Relaxed structures from a DFT study of interstitial Ti in Te (P3121)

They can include metastable forms and reference structures, such as a clean host or a free molecule. Learned potentials proposed many of the starting structures, and made any amorphous part.

A periodic cell (Te54Ti, charge -2), relaxed in DD-RSH-CAM:
55
Lattice="-13.4167 0 0 -6.7084 -11.6192 0 -6.7084 3.8731 11.8911" pbc="T T T"
Te -4.991 -8.603 0.033
Te -7.541 -5.15 0.028
Te -11.796 -5.09 0.103
Te -9.687 -1.261 0.105
Te -12.118 -7.724 1.804
Te -5.667 -3.796 1.891
Te -3.485 -0.255 1.933
Te -12.371 0.188 1.941
Te -16.541 -7.634 2.009
Te -10.027 -3.847 2.027
Te -14.41 -3.749 1.982
Te -7.805 -0.052 1.97
Te -7.561 -7.372 2.107
Ti -9.691 -9.133 2.412
Te -20.843 -10.308 3.862
Te -13.778 -6.704 3.911
Te -16.219 -2.77 3.933
Te -7.248 -2.794 3.942
Te -4.991 1.104 3.855
Te -9.477 -6.784 4.04
Te -18.15 -6.493 3.99
Te -11.741 -2.759 3.972
Te -9.44 1.047 3.972
Te -18.588 -8.797 5.949
Te -13.819 -8.747 5.931
Te -16.192 -5.044 5.873
Te -11.728 -4.828 6.01
Te -14.205 -1.129 5.965
Te -9.45 -1.023 5.997
Te -20.682 -5.023 6.054
Te -18.517 -1.28 6.086
Te -22.963 -8.975 6.196
Te -12.414 0.124 7.834
Te -16.82 -7.766 7.879
Te -12.08 -7.592 7.935
Te -14.468 -3.681 7.885
Te -7.609 0.059 7.948
Te -21.124 -7.667 8.016
Te -18.893 -3.912 7.961
Te -9.911 -3.73 7.971
Te -16.765 -0.018 7.979
Te -18.699 -6.768 9.772
Te -13.925 -6.531 9.783
Te -14.16 1.092 9.831
Te -9.437 1.083 9.84
Te -20.596 -2.933 9.924
Te -16.224 -2.79 9.873
Te -11.647 -2.667 9.895
Te -18.47 1.076 9.928
Te -22.906 -6.679 9.975
Te -16.355 -5.356 11.734
Te -12.196 2.52 11.676
Te -7.304 2.972 11.838
Te -20.819 -5.266 11.855
Te -22.848 -0.98 11.887

A periodic cell (Te54Ti, charge -2), relaxed in DD-RSH-CAM with forces of up to 0.12 eV/Å left:
55
Lattice="-13.4167 0 0 -6.7084 -11.6192 0 -6.7084 3.8731 11.8911" pbc="T T T"
Te -5.007 -8.644 0.016
Te -7.466 -5.13 0.064
Te -11.799 -4.988 0.057
Te -9.664 -1.207 0.084
Te -3.507 -0.181 1.832
Te -12.224 -7.6 1.863
Te -5.63 -3.757 1.912
Te -12.33 0.188 1.93
Te -16.556 -7.619 2.014
Te -10.004 -3.752 2.017
Te -14.422 -3.736 1.991
Te -7.779 -0.002 1.961
Te -7.544 -7.34 2.137
Ti -9.765 -9.007 2.458
Te -20.781 -10.271 3.833
Te -5.048 1.019 3.843
Te -13.862 -6.675 3.971
Te -9.468 -6.637 4.019
Te -18.133 -6.489 4.002
Te -16.164 -2.782 3.966
Te -7.258 -2.831 3.951
Te -11.757 -2.7 3.959
Te -9.454 1.07 3.952
Te -18.529 -8.769 5.934
Te -13.862 -8.772 5.954
Te -16.152 -5.017 5.961
Te -11.746 -4.809 5.986
Te -14.119 -1.097 5.959
Te -9.479 -0.995 5.972
Te -23.001 -8.981 6.115
Te -20.695 -5.078 6.074
Te -18.547 -1.346 6.123
Te -12.359 0.094 7.841
Te -16.805 -7.741 7.907
Te -12.046 -7.684 7.925
Te -16.755 -0.081 7.936
Te -7.642 0.053 7.941
Te -21.148 -7.764 7.964
Te -18.927 -3.968 7.992
Te -14.405 -3.825 7.968
Te -9.927 -3.767 7.954
Te -18.77 -6.764 9.741
Te -13.899 -6.597 9.774
Te -14.145 1.02 9.822
Te -9.457 1.11 9.835
Te -22.926 -6.742 9.938
Te -20.646 -2.929 9.937
Te -11.653 -2.699 9.891
Te -18.456 1.006 9.899
Te -16.178 -2.961 9.982
Te -16.336 -5.372 11.689
Te -12.188 2.551 11.672
Te -7.291 2.942 11.841
Te -20.825 -5.182 11.857
Te -22.859 -0.962 11.885

A periodic cell (Te54Ti, charge -4), relaxed in DD-RSH-CAM:
55
Lattice="-13.4167 0 0 -6.7084 -11.6192 0 -6.7084 3.8731 11.8911" pbc="T T T"
Te -18.482 -8.975 0.028
Te -9.436 -8.715 0.014
Te -11.911 -5.129 0.01
Te -16.337 -5.118 0.058
Te -13.955 -1.19 0.061
Te -5.253 -0.859 0.102
Te -7.692 -0.146 1.829
Te -12.379 -7.672 1.897
Te -10.055 -3.952 1.942
Te -14.524 -3.898 1.925
Te -16.646 -7.855 2.038
Te -7.634 -7.643 2.007
Te -5.336 -3.834 2.031
Te -12.099 -0.115 2.017
Te -3.053 0.131 2.012
Te -16.374 -2.982 3.848
Te -7.209 -2.706 3.837
Te -14.091 0.72 3.843
Te -9.466 1.08 3.822
Te -13.993 -6.712 3.923
Te -9.445 -6.586 3.886
Te -11.816 -2.921 3.904
Te -4.896 1.084 3.889
Te -18.365 -6.998 4.089
Te -14.22 -1.537 5.769
Te -18.29 -1.066 5.825
Te -22.877 -8.694 5.922
Te -7.282 -4.814 5.9
Te -9.588 -0.918 5.905
Te -18.601 -9.316 6.008
Te -11.847 -5.059 5.966
Te -14.153 -9.064 6.062
Te -16.371 -5.352 6.09
Ti -9.655 1.597 7.62
Te -16.572 0.023 7.835
Te -21.113 -7.627 7.918
Te -14.477 -3.832 7.866
Te -19.029 -3.714 7.909
Te -9.991 -3.715 7.892
Te -7.513 0.035 7.867
Te -12.072 -7.579 8.02
Te -12.054 0.03 8.038
Te -16.556 -7.37 8.32
Te -20.831 -2.459 9.737
Te -16.228 -2.848 9.839
Te -18.326 1.05 9.823
Te -22.882 -6.56 9.858
Te -11.675 -2.709 9.887
Te -13.944 1.06 9.927
Te -13.695 -6.543 9.957
Te -18.798 -6.422 10.133
Te -9.563 1.571 10.233
Te -20.995 -5.102 11.76
Te -16.333 2.585 11.841
Te -13.959 -1 11.856

A periodic cell (Te54Ti, charge -3, net moment 1 μB), relaxed in DD-RSH-CAM:
55
Lattice="-13.4167 0 0 -6.7084 -11.6192 0 -6.7084 3.8731 11.8911" pbc="T T T"
Te -13.948 -8.778 0.059
Ti -16.398 -9.95 1.36
Te -7.651 -7.72 1.947
Te -14.497 -3.795 1.903
Te -10.006 -3.705 1.939
Te -3.107 0.017 1.948
Te -5.588 -3.787 1.985
Te -11.986 0.001 1.989
Te -12.016 -7.596 2.093
Te -16.472 -7.303 2.21
Te -7.508 0.172 2.317
Te -9.434 -6.695 3.922
Te -18.577 -6.643 3.943
Te -16.225 -2.833 3.886
Te -11.736 -2.644 3.873
Te -13.9 1.035 3.865
Te -13.669 -6.511 4.026
Te -7.334 -2.823 3.977
Te -4.765 1.121 3.995
Te -9.302 1.269 4.139
Te -22.905 -8.868 5.896
Te -18.516 -8.764 5.893
Te -11.855 -5.186 5.919
Te -16.238 -4.874 5.896
Te -14.009 -0.97 5.859
Te -14.066 -8.964 6.013
Te -7.36 -4.987 5.953
Te -9.842 -1.378 6.001
Te -18.444 -1.018 5.976
Te -21.111 -7.695 7.896
Te -16.612 -7.725 7.918
Te -10.097 -3.883 7.934
Te -18.973 -3.794 7.945
Te -14.388 -3.837 7.903
Te -8.009 -0.124 7.897
Te -12.297 -7.889 7.974
Te -16.683 0.084 7.973
Te -12.16 0.094 7.969
Te -23.018 -6.583 9.703
Te -14.223 -7.044 9.815
Te -16.147 -2.81 9.839
Te -9.807 0.854 9.811
Te -18.652 1.027 9.827
Te -18.398 -6.702 9.861
Te -11.848 -3.022 9.891
Te -20.735 -2.809 9.903
Te -13.99 1.182 9.86
Te -7.615 2.37 11.745
Te -25.394 -5.423 11.825
Te -16.341 3.052 11.774
Te -16.201 -4.91 11.856
Te -9.803 -1.329 11.88
Te -18.481 -1.009 11.878
Te -14.028 -0.968 11.861
Te -11.785 2.879 11.887
